According to rVV10, nickel gallium sulfide in C2/m (-1.5% [010] uniaxial strain) has a V/N of 20.0 Å³/atom. At the r2SCAN+D3(BJ)-ATM level, FrLuO₂ in P6₃/mmc shows a V/N of 18.3 Å³/atom. At the r2SCAN meta-GGA level, ordered MoIn₀.₅Ga₀.₅O₃ in Pm shows a V/N of 12.9 Å³/atom. At the optB86b-vdW level, ordered Hf₁.₅Zr₀.₅N in Amm2 shows a V/N of 15.4 Å³/atom. According to GGA-PBEsol, Sr₄Ir₂Pt₂CN₃ in Fmmm has a V/N of 18.5 Å³/atom. At the GFN1-xTB (tight binding) level, ordered AlP₀.₂₅As₀.₇₅ in P4̄m2 shows a V/N of 21.6 Å³/atom. At the r2SCAN+D3(BJ)-ATM level, Zr2NbIr in Ama2 shows a V/N of 18.6 Å³/atom. According to vdW-DF3-opt2, Cu₃AsSe₄ in P4̄3m (external pressure of 0.5 GPa) has a V/N of 21.5 Å³/atom. At the PET-OMat-S (machine-learned potential) level, TaPt in Cmcm shows a V/N of 16.8 Å³/atom. At the r2SCAN+D3(BJ) level, InBrI₂ in P1̄ shows a V/N of 42.2 Å³/atom. At the HSE06 hybrid DFT level, NiCu₄ in I4/m (-1.2% biaxial strain parallel to (001)) shows a V/N of 11.5 Å³/atom. According to HSEsol, Ba₂RuInO₆ in Fm3̄m (remark: not the ground state) has a V/N of 13.4 Å³/atom. Measurements on Ba2RuInO6 (P-3m1) find a volume of 14.34 Å³/atom (diffraction). At the vdW-DF-cx level, ordered Rb₀.₅K₀.₅SnSb in P4mm shows a V/N of 38.9 Å³/atom. According to DFT-LDA, ScRhS in F-43m has a V/N of 16.3 Å³/atom. At the GGA-PBEsol level, BaMgIn₃ in I4̄m2 (-0.5% biaxial strain parallel to (001)) shows a V/N of 28.4 Å³/atom. At the rigid-ion Morse (force field) level, theta-alumina (-1.5% [010] uniaxial strain) shows a V/N of 8.9 Å³/atom. In experiments on unstrained Al2O3 (C2/m), the volume is 9.37 Å³/atom (diffraction). At the GGA-PBEsol level, LaLu₃Se₄F₄ in Imm2 shows a V/N of 21.7 Å³/atom. According to r2SCAN meta-GGA, InAl3N4 in P3m1 (+1% uniaxial strain along [0001]) has a V/N of 11.7 Å³/atom. At the GGA-PBEsol level, HfSi₅C₆ in R3 (+3% biaxial strain parallel to (0001)) shows a V/N of 11.6 Å³/atom. At the TPSS level, MgNi₃Sc₄ in Im3̄m shows a V/N of 16.8 Å³/atom. According to r2SCAN meta-GGA, SrMgAg₂ in R3̄m has a V/N of 26.2 Å³/atom. At the rMS-RPBEl level, NaAgIn₂S₂Te₂ in C2 shows a V/N of 31.2 Å³/atom. According to PET-OMat-S+D3(BJ) (machine-learned potential), CuPN2 in I-42d (-0.8% biaxial strain in the (110) plane) has a V/N of 9.4 Å³/atom. According to r2SCAN+D3(BJ)-ATM, ZrSn2S3Se3 in P3m1 (-0.5% biaxial strain in the (0001) plane) has a V/N of 24.6 Å³/atom. According to r2SCAN+rVV10, ZrWSe₃Te in P3m1 (external pressure of 4 GPa) has a V/N of 22.0 Å³/atom. At the r2SCAN-L level, LaGaSi in P6̄m2 shows a V/N of 22.3 Å³/atom. At the r2SCAN0 level, Na₃Ag₃Sb₂ in R3̄m (+2% [0001] uniaxial strain) shows a V/N of 26.4 Å³/atom. At the PET-MAD-S 1.6 (machine-learned potential) level, Hf₃GeO₈ in C2/m shows a V/N of 11.7 Å³/atom. According to HSE06 hybrid DFT, MgScYAl in F4̄3m has a V/N of 22.7 Å³/atom. At the GGA-PBEsol level, Cs₂AuGaH₆ in Cm shows a V/N of 18.7 Å³/atom. At the AM05 level, orthorhombic osmium diboride in Pmmn (+1% biaxial strain parallel to (001)) shows a V/N of 9.2 Å³/atom. In the lab, unstrained OsB2 (Pmmn) shows a volume of 9.18 Å³/atom (diffraction). At the r2SCAN meta-GGA level, TiCr5 in C2/m shows a V/N of 12.0 Å³/atom.